Task: estimate the HSE06+SOC result for In4CuSbS8 (R3m, rhombohedral).
Answer: intrinsic Seebeck coefficient at 300 K -350 uV/K, intrinsic Seebeck coefficient at 600 K -174 uV/K and intrinsic Seebeck coefficient at 900 K -126 uV/K

Task: estimate the r²SCAN+rVV10 result for AlGaSb2 (R3m, rhombohedral) (at 300 K).
Answer: cubic-to-harmonic force ratio in percent at classical thermal displacements 17, percent of heat-carrying phonon scattering due to four-phonon processes 19 and coherence contribution to lattice thermal conductivity in percent 0.00

Task: estimate the HSE06+SOC result for conduction-band electrons in NiHfSi (Pnma, orthorhombic).
Answer: maximum PF/τ at 300 K 11 ×10¹⁰ W/(m K² s), maximum PF/τ at 600 K 30 ×10¹⁰ W/(m K² s) and maximum PF/τ at 900 K 43 ×10¹⁰ W/(m K² s)

Q: What does r2SCAN give for NbScMg2O6 (R3, rhombohedral) (remark: without LO-TO splitting)?
A: The maximum zone-center phonon frequency (no LO-TO splitting) is 773 cm-1.

Task: estimate the r²SCAN+SOC result for conduction-band electrons in BiCa2F (P2_1/c, monoclinic) (remark: The undoped crystal's own electrons and holes change the coefficient by 10 μV/K or more up to 10¹⁸ per cm³ at 900 K, and the second set's often at heavier doping and lower temperature too. Those values hang on the gap, and on giving electrons and holes the same relaxation time. r2SCAN usually makes a gap too narrow).
Answer: thermoelectric power at 600 K and a carrier density of 1e+18 cm⁻³ -593 uV/K, thermoelectric power at 600 K and a carrier density of 1e+19 cm⁻³ -397 uV/K, thermoelectric power at 600 K and a carrier density of 1e+20 cm⁻³ -217 uV/K and thermoelectric power at 600 K and a carrier density of 1e+21 cm⁻³ -105 uV/K

Task: estimate the r²SCAN+U result for alpha-PbO2-type MnF2 (remark: without LO-TO splitting).
Answer: maximum zone-center phonon frequency (no LO-TO splitting) 473 cm-1
When MnF2 (rutile, P42/mnm) is measured, the highest zone-centre phonon is 476 cm⁻¹ (single crystal, 298 K, B2g, highest Raman-active mode; infrared modes not listed, Raman scattering).

Q: What does r2SCAN give for hcp Ni (at 300 K) (remark: metallic, and in good metals electrons carry most of the heat; the lattice part leaves out scattering by electrons, so may be too high)?
A: The Wiedemann–Franz estimate of the electron thermal conductivity in PBEsol at 300 K is 310 W/(m K), the lattice contribution to the thermal conductivity is 20 W/(m K), the k_L (no isotope scattering) is 23 W/(m K), the lattice contribution to the thermal conductivity with 100 nm grains is 17 W/(m K), the lattice heat diffusivity is 5.6 mm²/s, the C_V/V is 3.63 MJ/(m³ K) and the heat-capacity-weighted relative anharmonic linewidth (% of phonon frequency) is 0.98.
Measurements on Ni (Fm-3m) find a thermal conductivity of 94 W/(m K) (293 K).

Q: What does r²SCAN+rVV10 and r²SCAN give for Ga2Te5 (Cc, monoclinic) (remark: signs depend on the cell's orientation)?
A: The piezoelectric constant d31 is 0.2 pC/N, the piezoelectric constant d32 is 0.6 pC/N, the piezoelectric constant d33 is -5.2 pC/N and the piezoelectric constant d35 is 0.0 pC/N.

Task: estimate the r²SCAN+SOC result for AuAsTeO6 (P-31c, trigonal) (remark: The undoped crystal's own electrons and holes change the coefficient by 10 μV/K or more up to 10²¹ per cm³ at 300 K, up to 10²¹ at 600 K and up to 10²¹ at 900 K, and the second set's often at heavier doping and lower temperature too. Those values, of which some even have their sign reversed, hang on the overlap, and on giving electrons and holes the same relaxation time. r2SCAN can close a real gap).
Answer: σ_a/τ (undoped, 300 K) 26 ×10¹⁸ per Ω m s, σ_a/τ (undoped, 600 K) 32 ×10¹⁸ per Ω m s, σ_a/τ (undoped, 900 K) 37 ×10¹⁸ per Ω m s, intrinsic c-axis conductivity per unit relaxation time (σ_c/τ) at T = 300 K 25 ×10¹⁸ per Ω m s, intrinsic c-axis conductivity per unit relaxation time (σ_c/τ) at T = 600 K 29 ×10¹⁸ per Ω m s and intrinsic c-axis conductivity per unit relaxation time (σ_c/τ) at T = 900 K 33 ×10¹⁸ per Ω m s

Task: estimate the r2SCAN result for BiZnCa2N (P4/mmm, tetragonal).
Answer: highest phonon frequency ω_max 467 cm-1, average phonon frequency 184 cm-1, Debye temperature from the mean phonon frequency 353 K, max. phononic bandgap width 0 cm-1, vibrational zero-point energy 34.2 meV/atom and specific heat at constant volume at 298 K 0.312 J g⁻¹ K⁻¹

Task: estimate the HSE06+SOC result for conduction-band electrons in VCdNaO4 (Cmcm, orthorhombic).
Answer: thermoelectric power at 900 K and a carrier density of 1e+18 cm⁻³ -836 uV/K, thermoelectric power at 900 K and a carrier density of 1e+19 cm⁻³ -638 uV/K, thermoelectric power at 900 K and a carrier density of 1e+20 cm⁻³ -440 uV/K and thermoelectric power at 900 K and a carrier density of 1e+21 cm⁻³ -246 uV/K

Task: estimate the r²SCAN+rVV10 result for TiInCoS3 (P2_1/m, monoclinic) (remark: without LO-TO splitting).
Answer: maximum zone-center phonon frequency (no LO-TO splitting) 378 cm-1

Q: What does r2SCAN give for Rb2CuV2O12P2 (P2_1/c, monoclinic)?
A: The highest phonon frequency ω_max is 1141 cm-1, the average phonon frequency is 432 cm-1, the Debye temperature from the mean phonon frequency is 828 K, the max. phononic bandgap width is 296 cm-1, the vibrational zero-point energy is 80.3 meV/atom and the specific heat at constant volume at 298 K is 0.560 J g⁻¹ K⁻¹.

Q: What does r2SCAN give for Cd4TeSe3 (P-43m, cubic)?
A: The dE_g/dT at 300 K is -0.30 meV/K, the zero-point renormalization of the band gap is -51 meV, the total bandgap shift (zero-point + thermal) at 300 K is -119 meV, the band gap shift ΔE_g at 300 K relative to 0 K is -68 meV and the average ion-clamped dielectric constant is 6.90.

Task: estimate the r²SCAN+rVV10 result for 1T-PtS2.
Answer: volume 18.7 A^3/atom
Experimentally, it has a volume of 18.26 Å³/atom (diffraction).

Task: estimate the r2SCAN result for Sr6ScGaB6O18 (R-3, rhombohedral).
Answer: electronic dielectric constant 3.12, ε_ion 7.23, refractive index 1.77, optical birefringence 0.024, below-gap reflectance 0.077 and electronic polarizability α_e 37.6 Å³ per formula unit